compound	space group	case	method	remark	result	experimental value
MnZn4O5	#119	-	r2SCAN+U	-	computed bandgap 0.97 eV	-
Ga4PtCo3	#123	-	r²SCAN	-	heat of formation -0.27 eV/atom	-
Sc2CuLiO2Se2	#115	temperature: 600, bands: hse06, doping: 21	Boltzmann transport at a constant relaxation time (r2SCAN's bands fitted to HSE06's, without spin-orbit coupling)	-	p-type Seebeck coefficient S (CRTA, p = 10²¹ cm⁻³, T = 600 K) 149 μV K⁻¹; conductivity mass for p-type doping of 10²¹ cm⁻³ at 600 K 0.76 m_0; Fermi surface complexity factor at a hole concentration of 10²¹ cm⁻³ and 600 K 7.9; power factor S²σ at optimal hole doping at 600 K for a relaxation time of 10 fs 83.6 μW/(cm K²); maximum p-type power factor along the best axis at 600 K (τ = 10 fs) 125.4 μW/(cm K²); peak σS² along the most favourable axis relative to σS² along the least favourable axis at equal p-type doping (600 K) 46.7	-
GaInSe2	#160	carriers: electrons, per-atom: 0.05	r²SCAN	-	Tc at 0.05 e/atom electron doping (r2SCAN) 7.7 K; r2SCAN superconducting transition temperature from anisotropic theory with 0.05 added electrons per atom 7.8 K; r2SCAN electron-phonon coupling constant λ at a doping of 0.05 electrons per atom 1.19; r2SCAN logarithmically averaged phonon energy ħω_log with 0.05 added electrons per atom 7.2 meV	-
Mo3Ga4Mn2BeMgO16	#156	-	Boltzmann equation in r2SCAN	without scattering by spins	anisotropy factor κ_lat(max)/κ_lat(min) at T = 300 K from the BTE with the r2SCAN meta-GGA 1.60; lattice thermal conductivity along the least conductive direction at 300 K (BTE, r2SCAN) 6.80 W m⁻¹ K⁻¹; orientationally averaged κ_lat at 300 K from r2SCAN 9.5 W m⁻¹ K⁻¹	-
La3Ni2C2	I-4m2	-	r²SCAN	-	atomic volume 21.5 Å³ per atom	-
PbDy3B (100)	#221	-	r²SCAN	-	surface formation energy 1.14 J/m2	-
PdNiO2	#47	-	r2SCAN+U	-	atomic volume 11.1 Å³ per atom	-
tetragonal tungsten silicide	#139	gap: HSE06, wavelength: 193, period: 100, width: 30, height: 150	Meep, on r2SCAN	-	extinction ratio of the wire grid at 193 nm 27.2 dB; pass-axis transmittance of the wire grid at 193 nm 44 %	-
lanthanum metaborate	#9	-	HSE	-	magnetic moment per atom 0.00 μB per atom	-
BHF2	#63	-	HSE06+D3	-	atomic volume 15.2 Å³ per atom	-
SnTi6Pb2Sr3O18	#38	-	r²SCAN	-	mass per unit volume 5.82 g/cm³; ΔE vs. competing phases 23 meV per atom; cohesive energy per atom 6.10 eV/atom	-
Ta2KRb3Cs2O8 (11-20)	#146	-	r²SCAN	-	surface formation energy 0.24 J/m2	-
Pd7Au2O10	P-1	-	r²SCAN	-	mass per unit volume 8.66 g/cm³; ΔE vs. competing phases 37 meV per atom; cohesive energy per atom 3.79 eV/atom; electronic DOS g(EF) 0.14 per eV per atom	-
Hf3TaC2N2	R-3m	-	r²SCAN	-	reflectance difference between polarizations at 532 nm 10 points	-
Cs6Rb2HfSnO8	P21	-	HSE	-	computed Eg^dir 4.08 eV; computed energy gap including spin-orbit interaction 4.01 eV	-
Al6Ni5O14	#12	-	r²SCAN	-	site magnetic moment (max.) 1.61 μB; saturation magnetization 0.00 T; energy gain of the FM state over the most stable alternative spin configuration -95 meV per magnetic atom	-
AlCo2Ge2	#164	-	r2SCAN+rVV10	-	heat of formation -0.19 eV/atom	-
HfMn2O6	#162	temperature: 300	r2SCAN+U	without scattering by spins	r2SCAN+U Boltzmann-transport lattice thermal conductivity κl along the highest-κ direction at 300 K 21.95 W m⁻¹ K⁻¹; average κL at 300 K without isotope scattering (r2SCAN+U, phonon BTE) 21.03 W m⁻¹ K⁻¹; lattice thermal conductivity along the a axis at 300 K from the Boltzmann transport equation with r2SCAN+U 21.95 W m⁻¹ K⁻¹; b-axis κL at 300 K from the phonon BTE with r2SCAN+U 21.95 W m⁻¹ K⁻¹; lattice thermal conductivity along the c axis at 300 K (BTE, r2SCAN+U) 18.71 W m⁻¹ K⁻¹	-
ScV2MoC3H	C2/m	(010) surface	r²SCAN	-	surface formation energy 1.83 J/m2	-
D019 trititanium aluminide	-	-	r²SCAN	-	bulk modulus 121 GPa	bulk modulus 113 GPa
Rb2In2TeS3	C2/c	-	r2SCAN+rVV10	-	bulk modulus 22 GPa	-
cadmium niobate	#227	-	r2SCANh	-	computed bandgap 3.41 eV	-
CoNi2Ga2Ge	Cmcm	-	r²SCAN	-	bulk modulus 157 GPa	-